Calculated properties

InAl2P2As (space group I-4m2), ε_biax = +1.5% in the (001) plane / PBEsol / cell length a: 4.070 Å / unit-cell edge length c: 16.75 Å / calculated density: 3.659 g/cm3 / average distance from each atom to its closest neighbor: 2.435 Å / smallest first-neighbour distance of phosphorus: 2.400 Å / longest P bond length in the first coordination shell: 2.539 Å
rock-salt ZrC (space group Fm-3m), at p = 1.5 GPa / PBEsol / cell length a: 4.662 Å / calculated density: 6.768 g/cm3 / average distance from each atom to its closest neighbor: 2.331 Å / smallest first-neighbour distance of carbon: 2.331 Å / longest C bond length in the first coordination shell: 2.331 Å / change in cell volume: -0.622 % [measured: ZrC (B1 (NaCl), Fm-3m) at ambient pressure: a = 4.703 Å (298 K); ZrC (fcc, Fm-3m) at ambient pressure: density = 6.56 g/cm³]
rutile-type RuO2, ε_biax = -3% in the (001) plane / PBEsol / cell length a: 4.332 Å / unit-cell edge length c: 3.160 Å / calculated density: 7.452 g/cm3 / average distance from each atom to its closest neighbor: 1.895 Å / smallest first-neighbour distance of oxygen: 1.895 Å / longest O bond length in the first coordination shell: 1.965 Å [measured: unstrained RuO2 (rutile, P42/mnm): a = 4.497, c = 3.105 Å, density = 6.97 g/cm³]
Ti2InC (space group P63/mmc), at p = 10 GPa / PBEsol / cell length a: 3.048 Å / unit-cell edge length c: 13.71 Å / calculated density: 6.704 g/cm3 / average distance from each atom to its closest neighbor: 2.286 Å / smallest first-neighbour distance of indium: 2.915 Å / longest In bond length in the first coordination shell: 3.048 Å [measured: Ti2InC (P63/mmc) at ambient pressure: a = 3.134, c = 14.077 Å (polycrystal, X-ray diffraction), density = 6.2 g/cm³ (theoretical density from lattice parameters)]
B1 NaBr, at p = 4 GPa / PBEsol / cell length a: 5.661 Å / calculated density: 3.767 g/cm3 / average distance from each atom to its closest neighbor: 2.830 Å / smallest first-neighbour distance of sodium: 2.830 Å / longest Na bond length in the first coordination shell: 2.830 Å / change in cell volume: -12.36 % [measured: NaBr (NaCl structure, Fm-3m) at ambient pressure: density = 3.2 g/cm³; NaBr (rock salt, Fm-3m) at ambient pressure: a = 5.973 Å]
antifluorite Mg2Sn (space group Fm-3m), at p = 2 GPa / PBEsol / cell length a: 6.652 Å / calculated density: 3.776 g/cm3 / average distance from each atom to its closest neighbor: 2.880 Å / smallest first-neighbour distance of tin: 2.880 Å / longest Sn bond length in the first coordination shell: 2.880 Å / change in cell volume: -4.127 % [measured: Mg2Sn (Fm-3m) at ambient pressure: density = 3.53 g/cm³ (298 K); Mg2Sn (antifluorite, Fm-3m) at ambient pressure: a = 6.765 Å (298 K)]
SnSi3 (space group P3m1), +1% biaxial strain in the (0001) plane / r²SCAN / cell length a: 4.066 Å / unit-cell edge length c: 6.667 Å / calculated density: 3.531 g/cm3 / average distance from each atom to its closest neighbor: 2.432 Å / smallest first-neighbour distance of silicon: 2.366 Å / longest Si bond length in the first coordination shell: 2.610 Å
zinc-blende AlAs (space group F-43m), +2.25% uniaxial strain along [111] / PBEsol / cell length a: 5.705 Å / calculated density: 3.646 g/cm3 / average distance from each atom to its closest neighbor: 2.464 Å / smallest first-neighbour distance of aluminum: 2.464 Å / longest Al bond length in the first coordination shell: 2.490 Å / mean transverse strain ε_trans: -0.454 % [measured: unstrained AlAs (cubic, F-43m): density = 3.76 g/cm³ (300 K); unstrained AlAs (zincblende, F-43m): a = 5.66 Å (291 K)]
t-ZrO2, +2% axial strain in the [110] direction / PBEsol / cell length a: 3.614 Å / unit-cell edge length c: 5.163 Å / calculated density: 6.070 g/cm3 / average distance from each atom to its closest neighbor: 2.083 Å / smallest first-neighbour distance of zirconium: 2.083 Å / longest Zr bond length in the first coordination shell: 2.083 Å [measured: unstrained ZrO2 (P42/nmc): a = 3.592, c = 5.179 Å (diffraction); unstrained ZrO2 (tetragonal, P42/nmc): density = 6045 kg/m³]
ScInN2 (space group R-3m), ε_biax = +2.4% in the (10-10) plane / PBEsol / cell length a: 3.237 Å / unit-cell edge length c: 15.93 Å / calculated density: 6.357 g/cm3 / average distance from each atom to its closest neighbor: 2.244 Å / smallest first-neighbour distance of nitrogen: 2.227 Å / longest N bond length in the first coordination shell: 2.376 Å
InBr (space group Cmcm) / PBEsol / cell length a: 4.468 Å / unit-cell edge length b: 12.02 Å / unit-cell edge length c: 4.493 Å / calculated density: 5.359 g/cm3 / average distance from each atom to its closest neighbor: 2.983 Å [measured: a = 4.46, b = 12.39, c = 4.73 Å (diffraction, on the paper's own axes), density = 4.96 g/cm³ (orthorhombic)]
KTaO3 (space group Pm-3m), at p = 15 GPa / PBEsol / cell length a: 3.906 Å / calculated density: 7.468 g/cm3 / average distance from each atom to its closest neighbor: 2.115 Å / smallest first-neighbour distance of tantalum: 1.953 Å / longest Ta bond length in the first coordination shell: 1.953 Å / change in cell volume: -6.180 % [measured: KTaO3 (Pm-3m) at ambient pressure: a = 3.989 Å (single crystal); KTaO3 (cubic perovskite, Pm-3m) at ambient pressure: density = 7.022 g/cm³ (calculated from crystal structure)]